Calculated properties

orthorhombic BaBr₂ in Pnma, #62; DFT (r2SCAN); formation energy: -2.55 eV/atom; vs experimental value: formation enthalpy -757.7 kJ/mol, or -2.618 eV/atom (single crystal, 298.15 K, solution calorimetry)
Nd4InSbS9 in P43212; SCAN; lattice constant a: 10.172 Å; lattice constant c: 27.980 Å; vs experimental value: a = 10.072, c = 27.829 Å (293 K, diffraction)
chalcopyrite GaCuSe₂ in I-42d, #122; r2SCANh; formation energy: -0.63 eV/atom; vs experimental value: formation enthalpy -0.8203 eV/atom
cubic GaVCo₂ in Fm-3m, #225; optB88-vdW; lattice constant a: 5.751 Å; vs experimental value: a = 5.779 Å
pyrite-type SiP₂ in Pa-3, #205; HSE06+D3; calculated band gap: 0.00 eV; vs experimental value: SiP2 (phase not stated): band gap 2.0 eV
1T-SnS₂; PBE+D3; isotropic shear modulus: 23.2 GPa; isotropic Young's modulus: 57.1 GPa; isotropic Poisson's ratio: 0.232; elastic constant C11: 126 GPa; elastic constant C12: 32.6 GPa; elastic constant C13: 13.5 GPa
wurtzite CdSe in P6₃mc, #186; PET-OMat, harmonic, on a structure that the potential relaxed and DFT didn't (remark: without LO-TO splitting); highest zone-center phonon frequency: 174 cm-1
cubic Bi₄Pd₃Ce₃ in I-43d, #220; revPBE (remark: in its own antiferromagnetic order); net magnetic moment: 0.00 μB/atom
hexagonal WC; DFT (PBEsol); longitudinal speed of sound: 7.13 km/s; transverse speed of sound: 4.33 km/s; Debye temperature: 652 K; vs experimental value: longitudinal speed of sound 7.18 km/s (ceramic, 98.5% dense, sound velocity measurement), transverse speed of sound 4.4 km/s (ceramic, 98.5% dense, sound velocity measurement), Debye temperature 621 K (calorimetric, per gram-atom basis, average or preferred value, low-temperature heat capacity)
antifluorite Li₂Te; RPBE; formation energy: -1.03 eV/atom; vs experimental value: formation enthalpy -85 kcal/mol (298 K)
hexagonal TaPbSe₂ in P-6m2, #187; DFT-LDA; lattice constant a: 3.395 Å; lattice constant c: 9.259 Å; vs experimental value: a = 3.45, c = 9.35 Å (alpha phase, hexagonal, X-ray diffraction)
pyrochlore Zr₂La₂O₇; r2SCAN+rVV10; lattice constant a: 10.786 Å; vs experimental value: a = 10.786 Å (pyrochlore, single crystal, X-ray diffraction)
scheelite-type WPbO₄; r2SCANh (remark: of the electrons alone, at long wavelengths); refractive index: 2.09; birefringence: 0.0572; vs experimental value: refractive index 2.2 (stolzite, at 589 nm, natural mineral), size of the birefringence 0.08 (stolzite, at 589 nm)
C15 Fe₂Gd; DFT (r2SCAN); formation energy: 0.01 eV/atom; vs experimental value: formation enthalpy -35 kJ/mol, or -0.12 eV per atom (at 298 K, by solution calorimetry)
rhombohedral Tl₃AsSe₃ in R3m, #160; LAK; volume: 33.3 Å³/atom; vs experimental value: volume 28.50 Å³/atom (diffraction)
monoclinic MnPS₃ in C2/m, #12, lattice parameters and atomic positions from r2SCAN+rVV10; G₀W₀@r2SCAN+U; calculated band gap: 3.58 eV; vs experimental value: band gap 3.0 eV
antimonselite (Sb₂Se₃); DFT (PBEsol); lattice constant a: 11.814 Å; lattice constant b: 3.980 Å; lattice constant c: 11.329 Å; vs experimental value: a = 11.781, b = 3.977, c = 11.631 Å (powder X-ray diffraction, on the paper's own axes)
pyrite-type MnTe2 in Pa-3; DFT (r2SCAN); cohesive energy: 3.00 eV per atom
tetragonal Fe₂As in P4/nmm, #129; r2SCAN, Reuss's bound at 300 K; bulk modulus: 102 GPa; vs experimental value: bulk modulus 168.6 GPa (high-pressure synchrotron X-ray diffraction)
hexagonal Ga₃SmK₃B₁₂S₁₂I in P6₃22, #182, structure relaxed at the r²SCAN level; r2SCANh (remark: 4f levels left out); calculated least direct gap: 3.40 eV; vs experimental value: optical gap 2.35 eV (diffuse reflectance)
tetragonal CuSr₂O₂Cl₂ in I4/mmm, #139; DFT (r2SCAN); spin moment of Cu: 0.50 μB; vs experimental value: ordered moment 0.34 μB (for Cu, neutron diffraction)
ZnMn2O4 in I41/amd; revPBE; highest phonon at Γ with LO-TO splitting: 658 cm⁻¹
black orthorhombic PbCsI₃; r2SCANh; formation energy: -1.22 eV/atom; vs experimental value: formation enthalpy -538.9 kJ/mol (solution calorimetry in DMSO)
As2O5 in P212121; HSE06+D3; calculated least direct gap: 4.03 eV